First-principles data

According to TM, rock-salt ZrN [Fm-3m] has a volume per atom of 12 Å³ per atom. In the lab, it shows a volume of 11.99 Å³/atom (diffraction).

At the MACE-MPA-0 (machine-learned potential) level, MgSc2SiO6 [R-3] shows a volume per atom of 10 Å³ per atom.